How well do first-principles methods describe BaCo2P2O8 (P-3)?

Lattice constant a: calculated: HSE06 5.344 Å | measured: 5.223 Å (diffraction)
Lattice constant c: calculated: HSE06 8.119 Å | measured: 8.261 Å (diffraction)
Volume: calculated: r2SCAN+U 15.41 Å³/atom; r²SCAN 15.31 Å³/atom | measured: 15.01 Å³/atom (diffraction)